Compound & Symmetry & System & Functional & Volume [Å^3/atom] & expt. \\
\hline
orthorhombic Zn₂MgCaSe₄ & Amm2, No. 38 & - & MACE-MPA-0 (machine-learned potential) & 28.9 & - \\
CsGeO6Cl & P312 & -1.6% uniaxial strain along [11-20] & hybrid DFT (HSE06) & 14.5 & - \\
triclinic C₄H₁₀O & P1, No. 1 & - & SevenNet-0+D3(BJ) (machine-learned potential) & 7.8 & volume 7.99 Å³/atom (110 K, diffraction) \\
hexagonal NbB₂ & - & +1.2% biaxial strain in the (10-10) plane & DFT (PBEsol) & 9.3 & - \\
tetragonal Hg₂PoTe & P4/mmm, No. 123 & +3% uniaxial strain along [110] & DFT (PBEsol) & 28.7 & - \\
trigonal PbHgF₆ & P3̄, No. 147 & - & SevenNet-0 (machine-learned potential) & 18.8 & - \\
orthorhombic ZnSn₃O₄ & Amm2, No. 38 & - & r2SCAN+rVV10 & 17.1 & - \\
antiperovskite SnBa₃O & - & +3% biaxial strain in the (001) plane & BLYP & 36.2 & unstrained SnBa3O (Pm-3m): volume 32.34 Å³/atom (diffraction) \\
trigonal CoZnKH₆ & P312, No. 149 & - & DFT (PBEsol) & 10.5 & - \\
orthorhombic CoIrZr & Imma, No. 74 & -1% biaxial strain in the (010) plane & DFT (PBEsol) & 14.6 & - \\
NaLaTi2O6 & R3 & - & optB88-vdW & 11.8 & - \\
orthorhombic ordered Mg₀.₅Zn₀.₅Se & Pmm2, No. 25 & - & hybrid DFT (HSE06) & 24.7 & - \\
SiTe & C2 & +1% uniaxial strain along [100] & rVV10 & 31.3 & - \\
orthorhombic H₄CuO₂Cl₂ & Pmna, No. 53 & at 7.5 GPa & r2SCAN+D3(BJ) & 9.9 & H4CuO2Cl2 (Pmna) at ambient pressure: volume 12.30 Å³/atom (100 K, diffraction) \\
Ca2IrO4 & I4/mmm & - & LAK & 13.1 & Ca2IrO4 (P-62m): volume 11.70 Å³/atom (diffraction) \\
tetragonal ordered InAs₀.₈₇₅Sb₀.₁₂₅ & P4̄m2, No. 115 & - & DFT (PBEsol) & 29.0 & - \\
tetragonal GaPd₆Mg & P4/mmm, No. 123 & - & DFT (PBEsol) & 14.6 & - \\
tetragonal ordered ZrTa₁.₅Nb₀.₅N & P4mm, No. 99 & +1.6% biaxial strain in the (001) plane & r2SCAN+SOC & 15.7 & - \\
CsSrCO3F & P-6m2 & - & DFT (r2SCAN) & 17.7 & - \\
B1 CdTe & - & +1.5% biaxial strain in the (111) plane & DFT (PBEsol) & 27.1 & unstrained CdTe (F-43m): volume 34.01 Å³/atom (diffraction) \\
AgAlPbS4 & C2 & - & hybrid DFT (HSE06) & 24.9 & - \\
tetragonal WB & - & - & PET-OMat-S (machine-learned potential) & 10.5 & volume 10.27 Å³/atom (diffraction) \\
trigonal Mg₇BeS₆Se₂ & P3m1, No. 156 & - & DFT (PBEsol) & 22.3 & - \\
trigonal ordered In₀.₂₅Ga₀.₇₅TlSe₂ & P3m1, No. 156 & +0.5% biaxial strain in the (0001) plane & rev-vdW-DF2 & 28.8 & - \\
rhombohedral Cs₃TeO₃F₃ & R3, No. 146 & - & DFT (r2SCAN) & 21.6 & - \\
SnGe2SeTe2 & Cm & -1.5% uniaxial strain along [010] & PET-OMAD-S (machine-learned potential) & 26.1 & - \\
Ba2SrAl2SnO9 & P-3m1 & - & DFT (r2SCAN) & 12.4 & - \\
orthorhombic CdHg₂O₃ & Cmc2₁, No. 36 & - & SevenNet-l3i5 (machine-learned potential) & 17.7 & - \\
monoclinic ordered Rb₀.₂₅Li₀.₇₅AlH & Pm, No. 6 & - & DFT (r2SCAN) & 20.2 & - \\
double perovskite WCoCa₂O₆ & - & spins alternating (001) planes & DFT (r2SCAN) & 11.6 & WCoCa2O6 (P21/c): volume 11.67 Å³/atom (diffraction) \\
KP3O8 & C2/m & - & TPSS & 12.9 & - \\
orthorhombic Sc₂Ba₂O₅ & Pbam, No. 55 & at 6 GPa & SevenNet-0 (machine-learned potential) & 15.3 & - \\